How well do first-principles methods describe C2H8Cl2N4NiS2 (Cc)?

### Volume
| source | value | notes |
|---|---|---|
| lab | 13.37 Å³/atom | 100 K, diffraction |
| r2SCAN+rVV10 | 12.32 Å³/atom | calculated |